δ-BiBO | HSE06+D3 | theoretical minimum direct band gap 5.57 eV | theoretical Eg^SOC 4.42 eV | ρ 6.51 g/cm^3 | decomposition energy (negative if stable) -38 meV/atom [measured: BiB3O6 (C2): band gap 4.55 eV (single crystal); BiB3O6 (C2): density 4.9 g/cm³]